CsK3Au2Bi2 (Pm)
functional: r2SCAN+D3(BJ)-ATM
remark: doubtful
average ε∞: 7.698
mean long-wavelength refractive index: 2.775

zinc blende BN
functional: r2SCAN meta-GGA
average ε∞: 4.454
mean long-wavelength refractive index: 2.111
Δn (ne − no): 0.000
lab value: electronic permittivity = 4.5 (cubic, 300 K), refractive index = 2.117 (zincblende, visible range); BN (hexagonal layered (hBN), P63/mmc): size of the birefringence = 0.9 (single crystal, at 250 nm, optically negative, imaging spectroscopic ellipsometry)

yavapaiite-type BaHfP2O8
functional: r2SCAN+D3(BJ)
average ε∞: 2.829
mean long-wavelength refractive index: 1.682

Cd2Zn3S4Se (I-4m2)
functional: DFT (PBEsol)
remark: doubtful
average ε∞: 6.592
mean long-wavelength refractive index: 2.568